Task: estimate the HISS+SOC result for a (11-20)-oriented SrCoO6At surface (space group P312) (thickness t = 5.2 Å).
Answer: calculated smallest direct gap 3.192 eV

Task: estimate the HSE12s+SOC result for a (010)-oriented Ba2CaMoO6 surface (space group C2/m) (thickness t = 5.9 Å).
Answer: calculated smallest direct gap 3.939 eV

Q: What does HISS give for ThP2S6 (space group P42/m)?
A: The calculated smallest direct gap is 4.082 eV.

Q: What does PBEsol+D3(BJ) give for a (010)-oriented CdHg2S3 surface (space group Cc) (thickness t = 6.2 Å)?
A: The calculated smallest direct gap is 1.097 eV.

Q: What does OFR2 give for a 2D sheet of MoSeTe (space group Pnnm) (3 layers thick)?
A: The calculated smallest direct gap is 1.130 eV.

Task: estimate the r2SCAN+SOC result for potassium uranate (space group I4/mmm).
Answer: calculated smallest direct gap 1.940 eV

Task: estimate the HSE06 result for a (11-20)-oriented KLi2As surface (space group R-3m) (thickness t = 11.0 Å).
Answer: calculated smallest direct gap 0.999 eV

Q: What does HSE12 give for a (100)-oriented Ag2CdSiS4 surface (space group I-42m) (thickness t = 5.5 Å)?
A: The calculated smallest direct gap is 3.815 eV.
Experiment gives bulk Ag2CdSiS4 (Pmn21) a band gap of 2.56 eV (powder, diffuse reflectance).

Q: What does HSE12 give for Ce2N2Se (space group P-3m1)?
A: The calculated smallest direct gap is 2.301 eV.

Q: What does PBEsol give for CaInO2Cl (space group C2/m)?
A: The calculated smallest direct gap is 3.050 eV.

Q: What does BEEF-vdW give for a (110)-oriented CsVCl6 surface (space group F-43m) (thickness t = 10.6 Å)?
A: The calculated smallest direct gap is 0.913 eV.

Q: What does r2SCAN+D4 give for the (010) surface of Al2NP (space group Cm) (8.7 Å film)?
A: The calculated smallest direct gap is 1.687 eV.

Q: What does HSE06 give for a (10-10)-oriented SrCa2O3 surface (space group P-3m1) (thickness t = 9.0 Å)?
A: The calculated smallest direct gap is 1.592 eV.

Task: estimate the HISS result for a thin (001)-oriented layer of germanium dioxide (film thickness ~10 Å).
Answer: calculated smallest direct gap 5.564 eV

Task: estimate the r2SCAN+D3(BJ) result for a 2D sheet of hafnium disulfide (space group R-3m) (3 layers thick).
Answer: calculated smallest direct gap 2.281 eV

Task: estimate the MS-B86bl result for a sheet of Pt2Se3Te (space group P21/m) (1 layer).
Answer: calculated smallest direct gap 0.930 eV